HSEsol predicts that BeZnGe₂Sb₄ (No. 121) has a calculated band gap of 0.00 eV. r2SCAN meta-GGA gives HfTiInN (No. 164) an energy of formation of -1.16 eV per atom. r2SCAN+rVV10 predicts that Sb₂S₃ (No. 14) has a net moment of 0.00 μB per atom. r2SCAN, at 300 K with vibrations gives Hf₃Zr₂Si₄ (No. 14) a volume at 300 K with vibrations by r2SCAN of 18.12 Å³ per atom. Slack's formula on r2SCAN+rVV10's elastic constants predicts that CsLiZnTe₂ (No. 119) has a lattice thermal conductivity at 300 K by Slack's formula of 3.6 W/(m K). r2SCAN meta-GGA predicts that Y5Ni2Bi (I4/mcm) has a net moment of 0.00 μB per atom. r2SCAN meta-GGA gives the (011̄5) face of Sr₃(AsO₄)₂ (No. 166) a surface energy of 0.75 J/m². r2SCAN+rVV10 gives Al₂SbAs (No. 122) a calculated Kane energy of the transition across the least direct gap of 0.00 eV. r2SCAN meta-GGA predicts that quartz-type BPO₄ (No. 152) has a calculated band gap of 8.07 eV. r2SCAN meta-GGA gives LiSc₂O₃ (No. 65) a phonon-limited resistivity at 300 K along the best direction in r2SCAN of 18.41 μΩ cm, a ratio of the highest to the lowest resistivity by direction in r2SCAN of 1.53, a phonon-limited resistivity at 77 K by Ziman's formula in r2SCAN of 1.10 μΩ cm, a rise of the phonon-limited resistivity with temperature at 300 K in r2SCAN of 0.463 % per K, a Drude lifetime of the electrons at 300 K in r2SCAN of 9.9 fs and a plasma energy in r2SCAN of 4.58 eV. r2SCAN meta-GGA predicts that YbAgS₂ (No. 141) has a volume of 21.0 Å³ per atom. In experiments on YbAgS2 (I41/amd), the volume is 21.16 Å³/atom (diffraction). r2SCAN meta-GGA gives Cd₅OS₄ (No. 119) a shear modulus of 16 GPa and a Young's modulus of 45 GPa. r2SCAN meta-GGA predicts that Hf₃AlC₄ (No. 221) has a density of 10.56 g/cm³, an energy above competing phases of 293 meV/atom, a cohesive energy of 7.22 eV/atom and a states at Fermi level of 0.36 per eV per atom. linear response in r2SCAN gives Dy₄GaS₂ (No. 63) an electron-phonon coupling λ of 0.46. Boltzmann equation in r2SCAN+rVV10 gives ZnAlPSe (No. 160) a share of the lattice thermal conductivity that is tunnelling between modes at 300 K by the Boltzmann equation in r2SCAN of 0.29 %, a ratio of the lattice thermal conductivity in r2SCAN with dispersion forces at 300 K in the best direction to that in the worst of 1.3, a lattice thermal conductivity in r2SCAN with dispersion forces at 300 K in the worst direction of 20.96 W/(m K), a mean width of the phonons, as a share of their frequency, in r2SCAN with dispersion forces at 300 K of 0.7 % and a mean lattice thermal conductivity at 300 K by the Boltzmann equation in r2SCAN of 25.13 W/(m K). r2SCAN meta-GGA gives Er₂Ni₂In (No. 127) a density of 9.88 g/cm³, an energy above competing phases of 28 meV/atom and a states at Fermi level of 0.56 per eV per atom.